Computed values

| Compound | Space group | Case | Method | Remark | Atomic volume [A^3/atom] | experiment |
|---|---|---|---|---|---|---|
| ordered Hf0.125Ti0.875Si | #6 | -0.8% uniaxial strain along [100] | GGA-PBE | - | 15 | - |
| NiCu | P-6m2 | - | GGA-PBE | - | 11 | - |
| YNiPb3 intermetallic | #65 | - | LAK | - | 28 | - |
| ilmenite-type magnesium metastannate | - | - | PET-MAD-S 1.6+D3(BJ) (machine-learned potential) | - | 11 | - |
| ZrPt3Si4 (zirconium platinum silicide) | #6 | -3% biaxial strain in the (001) plane | SevenNet-l3i5 (machine-learned potential) | - | 16 | - |
| ordered In0.5Al0.5GaO3 | #8 | - | SevenNet-l3i5 (machine-learned potential) | - | 12 | - |
| CuInW2O8 (copper indium tungsten oxide) | #15 | +1.2% biaxial strain in the (100) plane | GGA-PBEsol | - | 12 | unstrained CuInW2O8 (C2/c): volume = 11.68 Å³/atom (diffraction) |
| SiSb2O7 | P63/m | - | r²SCAN | - | 15 | - |
| Li2NbBiO6 (lithium niobium bismuth oxide) | #148 | +1.5% biaxial strain in the (0001) plane | SevenNet-0 (machine-learned potential) | - | 12 | - |
| HfTaTiN3 (hafnium tantalum titanium nitride) | #44 | - | SevenNet-0 (machine-learned potential) | - | 11 | - |
| VRh2Sn intermetallic | #139 | +0.5% biaxial strain in the (001) plane | GGA-PBEsol | - | 15 | unstrained VRh2Sn (I4/mmm): volume = 15.04 Å³/atom (diffraction) |
| ordered Ba0.5Sr0.5ZrO3 | #123 | P4/mmm order with 33% unlike pairs | CHGNet 0.3.0+D3(BJ) (machine-learned potential) | doubtful: the cells may differ in a second way, such as a distortion that only some of them made, so their differences needn't come from the stated change | 15 | - |
| Co3PdSi4 (cobalt palladium silicide) | #146 | +0.5% uniaxial strain along [0001] | GGA-PBE | - | 12 | - |
| Pt3NiSi4 (platinum nickel silicide) | #6 | - | PET-OMat-S (machine-learned potential) | - | 15 | - |
| Sn3Si3N8 | Pm | +1.2% biaxial strain in the (010) plane | PET-OMat-S (machine-learned potential) | - | 14 | - |
| TaNb5N6 (tantalum niobium nitride) | #12 | -2% biaxial strain in the (001) plane | PET-MAD-S 1.6 (machine-learned potential) | - | 11 | - |